Computed values

When Ba [Im-3m] (at 3 GPa) is calculated with DFT (LDA), the elastic stiffness coefficient c44 is 15.44 GPa and the ν_VRH is 0.285. Experiment gives Ba (Im-3m) at ambient pressure a C44 of 9.5 GPa (300 K, inelastic neutron scattering). Experiment gives Ba (bcc, Im-3m) at ambient pressure a Poisson's ratio of 0.28 (polycrystal, derived from measured elastic moduli).